Calculated properties

| compound | space group | case | functional | remark | result | observed |
|---|---|---|---|---|---|---|
| VSeTe | - | 2D form, at the lattice parameters of MoSeTe | PW91 | doubtful: the gap is so narrow that the bands may be crossed or inverted | theoretical band gap 0.14 eV | - |
| Sc3In2Al3N8 | Cm | Cm order with 50% unlike pairs | DFT-PBEsol | - | mean atomic volume 10.6 A^3/atom | - |
| Ge2SbAlTe5 | P3m1, trigonal | - | DFT (LDA) | - | E_form -0.17 eV atom⁻¹ | - |
| MnFe2Pd4Ni5 | Pmm2, orthorhombic | - | DFT-PBEsol | - | D(E) averaged from about 0.4 eV below to about 0.4 eV above EF 0.776 states/eV per atom; spin polarization near the Fermi level -43.29 %; maximum local spin moment 3.667 Bohr magnetons | - |
| Cs3Cl2Br | Immm | - | WC | - | mean atomic volume 43.2 A^3/atom | - |
| Fe3Co2Pt | Cmmm, orthorhombic | - | MACE-MPA-0 (machine-learned potential) | doubtful: it relaxed to a cell whose proportions differ from the given one's by over 8% | bulk modulus B 215 GPa | - |
| wurtzite AlN | - | +1.5% (0001) biaxial strain | PBE+D4 | - | strain energy 6.420 meV atom⁻¹; avg. in-plane stress (+ = tension) 6.437 GPa | - |
| Hg4Zn4S7Se | P3m1 | -4.5% uniaxial strain along [0001], other dimensions held | DFT-HSE06 | - | theoretical band gap 1.24 eV | - |
| Pb2SnGe | P-4m2, tetragonal | - | MACE-MPA-0 (machine-learned potential) | without LO-TO splitting | highest phonon wavenumber at q = 0 (without LO–TO splitting) 146 cm-1 | - |
| Pb2CrSe2Te | P3m1, trigonal | - | MACE-MPA-0 (machine-learned potential) | doubtful: it relaxed to a cell whose proportions differ from the given one's by over 8% | bulk modulus B 51 GPa | - |
| TaVC2 | P4/mmm, tetragonal | - | MACE-MPA-0 (machine-learned potential) | without LO-TO splitting | highest phonon wavenumber at q = 0 (without LO–TO splitting) 570 cm-1 | - |
| Ag4CuAl5 | P-6m2, hexagonal | under uniaxial strain of -1.5% in the [0001] direction | EAM (force field) | doubtful: it relaxed to a cell whose proportions differ from the given one's by over 8% | strain energy 1.366 meV atom⁻¹; uniaxial stress σ (positive in tension) -1.809 GPa | - |
| Si3Sn | Cm | - | DFT-r2SCAN | - | E_form 0.50 eV atom⁻¹ | - |
| GaAl4PAs4 | R3m, rhombohedral | -1% (0001) biaxial strain | DFT-r2SCAN | without LO-TO splitting | highest phonon wavenumber at q = 0 (without LO–TO splitting) 446 cm-1 | - |
| YPb2TaO6 | Amm2 | +3% uniaxial strain along [010] | DFT-PBE | - | a-axis lattice constant 8.059 Å; cell parameter along the b axis 6.386 Å; c 6.404 Å; mass density 7.862 g cm⁻³; average distance from each atom to its closest neighbor 2.069 Å; shortest Y nearest-neighbour distance 2.202 Å | - |
| LiNbO2 | P3m1, trigonal | at 4 GPa | PBE+D3(BJ) | - | mean atomic volume 9.4 A^3/atom | LiNbO2 (P63/mmc) at ambient pressure: volume 9.66 Å³/atom (diffraction) |